Calculated properties

CeCu3Ir4O12 [Im-3] by r2SCAN+U (remark: the magnetic order is undecided) => largest atomic moment 0.77 μB, magnetisation 0.00 T, size of the spin polarisation at Fermi level 0.0 %, lead of parallel spins over the best other order -2 meV per magnetic atom
Sc2HfFe6 [I41/amd] by r²SCAN => largest atomic moment 2.48 μB, magnetisation 0.92 T, size of the spin polarisation at Fermi level 32 %, lead of parallel spins over the best other order 95 meV per magnetic atom
UGeP [P4/nmm] by r²SCAN => largest atomic moment 1.75 μB, magnetisation 0.00 T, size of the spin polarisation at Fermi level 0.0 %, lead of parallel spins over the best other order -13 meV per magnetic atom
quaternary Heusler MnFeCoGa by r²SCAN (remark: the magnetic order is undecided) => largest atomic moment 3.17 μB, magnetisation 0.00 T, size of the spin polarisation at Fermi level 0.0 %, lead of parallel spins over the best other order -53 meV per magnetic atom [lab value: saturation moment per atom = 0.8 μB (5 K, SQUID magnetometry)]
FeCo2Zn [Fm-3m] by r²SCAN => largest atomic moment 2.89 μB, magnetisation 1.42 T, size of the spin polarisation at Fermi level 65 %, lead of parallel spins over the best other order 106 meV per magnetic atom
NaCrO4 [Cmcm] by r²SCAN => largest atomic moment 0.45 μB, magnetisation 0.12 T, lead of parallel spins over the best other order 0.0 meV per magnetic atom
TaMnFe2 [Fm-3m] by r²SCAN => largest atomic moment 3.06 μB, magnetisation 1.24 T, size of the spin polarisation at Fermi level 50 %, lead of parallel spins over the best other order 9.9 meV per magnetic atom
SrMnSbF [P4/nmm] by r²SCAN => largest atomic moment 4.12 μB, magnetisation 0.00 T, lead of parallel spins over the best other order -347 meV per magnetic atom
VAsO4 [P21212] by r2SCAN+U => largest atomic moment 1.40 μB, magnetisation 0.00 T, lead of parallel spins over the best other order -47.3 meV per magnetic atom
InCr3S6 [R-3] by r²SCAN => largest atomic moment 2.77 μB, magnetisation 0.00 T, lead of parallel spins over the best other order -3 meV per magnetic atom
Ce3Sb [Pm-3m] by PBE => largest atomic moment 0.77 μB, magnetisation 0.29 T, size of the spin polarisation at Fermi level 38 %, lead of parallel spins over the best other order 21 meV per magnetic atom
MnReI2Cl4 [C2] by r2SCAN+U => largest atomic moment 4.50 μB, magnetisation 0.00 T, lead of parallel spins over the best other order -11 meV per magnetic atom
MnBe3 [Cmmm] by PBE => largest atomic moment 0.56 μB, magnetisation 0.00 T, size of the spin polarisation at Fermi level 0.0 %, lead of parallel spins over the best other order -112 meV per magnetic atom
KMn2CuP2 [P4/nmm] by r²SCAN => largest atomic moment 3.78 μB, magnetisation 0.00 T, lead of parallel spins over the best other order -467 meV per magnetic atom
CrReO5 [C2/c] by r2SCAN+rVV10 => largest atomic moment 2.12 μB, magnetisation 0.36 T, size of the spin polarisation at Fermi level 100 %, lead of parallel spins over the best other order 15 meV per magnetic atom
Ba2CrRuO6 [Fm-3m] by r2SCAN+rVV10 => largest atomic moment 2.21 μB, magnetisation 0.00 T, lead of parallel spins over the best other order -293 meV per magnetic atom
CrO2 [I4/m] by PBE => largest atomic moment 1.72 μB, magnetisation 0.66 T, size of the spin polarisation at Fermi level 100 %, lead of parallel spins over the best other order 44 meV per magnetic atom [lab value: CrO2 (rutile, P42/mnm): saturation magnetisation = 0.615 T (293 K)]
V2ReIr [Fm-3m] by r²SCAN => largest atomic moment 0.89 μB, magnetisation 0.35 T, size of the spin polarisation at Fermi level 79 %, lead of parallel spins over the best other order 40 meV per magnetic atom
K2CuCrF6 [Fm-3m] by r2SCAN+U => largest atomic moment 2.51 μB, magnetisation 0.00 T, lead of parallel spins over the best other order -1 meV per magnetic atom
Mn2PdSn [F-43m] by PBE => largest atomic moment 3.66 μB, magnetisation 0.08 T, size of the spin polarisation at Fermi level 7 %, lead of parallel spins over the best other order -250 meV per magnetic atom
RbWF6 [P42/mcm] by PBE => largest atomic moment 0.43 μB, magnetisation 0.00 T, lead of parallel spins over the best other order 0.0 meV per magnetic atom
Cs2KCuF6 [Fm-3m] by r2SCAN+rVV10 => largest atomic moment 1.22 μB, magnetisation 0.00 T, lead of parallel spins over the best other order -1 meV per magnetic atom
Fe2Se3 [Cc] by BEEF-vdW => largest atomic moment 3.10 μB, magnetisation 0.00 T, lead of parallel spins over the best other order -478 meV per magnetic atom
Ti2IBr3 [Pmn21] by r2SCAN+rVV10 => largest atomic moment 1.52 μB, magnetisation 0.00 T, lead of parallel spins over the best other order -24 meV per magnetic atom
Al3VO6 [R32] by PBE => largest atomic moment 1.48 μB, magnetisation 0.26 T, size of the spin polarisation at Fermi level 100 %, lead of parallel spins over the best other order 0.0 meV per magnetic atom
CsVF3 [R-3m] by HSE06 => largest atomic moment 2.27 μB, magnetisation 0.00 T, lead of parallel spins over the best other order -71 meV per magnetic atom
LiCr2F6 [P42/mnm] by r²SCAN => largest atomic moment 2.94 μB, magnetisation 0.80 T, lead of parallel spins over the best other order 1 meV per magnetic atom
9R-BaMnO3 [R-3m] by r2SCAN+U => largest atomic moment 2.57 μB, magnetisation 0.00 T, lead of parallel spins over the best other order -64 meV per magnetic atom [lab value: BaMnO3 (P63/mmc): ordered moment = 1.31 μB (for Mn, 1.7 K, neutron powder diffraction)]
marinite Li2Fe(SO4)2 by r²SCAN (remark: the magnetic order is undecided) => largest atomic moment 3.46 μB, magnetisation 0.00 T, lead of parallel spins over the best other order -5 meV per magnetic atom [lab value: ordered moment = 3.23 μB (for Fe, 1.85 K, neutron powder diffraction)]
spinel Cu2GeO4 [I41/amd] by r2SCAN+rVV10 => largest atomic moment 0.67 μB, magnetisation 0.00 T, lead of parallel spins over the best other order -21 meV per magnetic atom [lab value: ordered moment = 0.89 μB (for Cu, 2 K, neutron powder diffraction)]
Ti2VAu [Fm-3m] by r²SCAN => largest atomic moment 1.89 μB, magnetisation 0.24 T, size of the spin polarisation at Fermi level 14 %, lead of parallel spins over the best other order 83 meV per magnetic atom
CoTiO3 [R3c] by r2SCAN+U => largest atomic moment 2.57 μB, magnetisation 0.00 T, lead of parallel spins over the best other order -10 meV per magnetic atom [lab value: CoTiO3 (ilmenite, R-3): ordered moment = 3.08 μB (for Co, 1.5 K, neutron powder diffraction)]